Computed values

crystal, space group, case, theory, cell volume per atom [Å3/atom], experiment
Ge3N2O3, Cmc21, -, PBEsol, 10.9, -
rock-salt PbSe, Fm-3m, -, r²SCAN, 29.5, "volume = 28.45 Å³/atom (120 K, diffraction)"
CuIn4GaS8, F-43m, -1% biaxial strain in the (111) plane, PET-OMAD-S (machine-learned potential), 20.6, -
ordered MoS₀.₂₅Se₁.₇₅, #6, -, rev-vdW-DF2, 20.2, -
1T-NbTe2, P-3m1, -, PBE+D2, 26.8, NbTe2 (C2/m): volume = 26.20 Å³/atom (diffraction)
Ag2PbO2, C2/c, -1% uniaxial strain along [100], PBE, 18.6, unstrained Ag2PbO2 (C2/c): volume = 17.34 Å³/atom (diffraction)
KBiTe₂, #166, +1.6% equibiaxial strain in (0001), r²SCAN, 37.9, -
B1 ZrN, -, +2% equibiaxial strain in (001), PET-OMAD-S (machine-learned potential), 12.2, unstrained ZrN (Fm-3m): volume = 11.99 Å³/atom (diffraction)
Ca2Fe2GeO7, P-421m, -, PBE+U, 14.2, -
Ge₆SSe₃Te₂, #6, -, PET-OMAD-S (machine-learned potential), 22.9, -
Cs2TlBiBr6, Fm-3m, -1.5% biaxial strain in the (001) plane, SevenNet-l3i5+D3(BJ) (machine-learned potential), 41.0, -
InGaSe2, Pm, -, PBE+D3(BJ), 26.7, -
SnSi₅Ge₆, #25, -1.5% [010] uniaxial strain, PBEsol, 22.3, -
LiInSe2, P4/mmm, -, PBE, 22.1, -
NbW₂ReSe₈, #25, -, rev-vdW-DF2, 20.8, -
ordered Ga₀.₅Al₀.₅N, #8, -3.6% equibiaxial strain in (100), CHGNet 0.3.0 (machine-learned potential), 10.7, -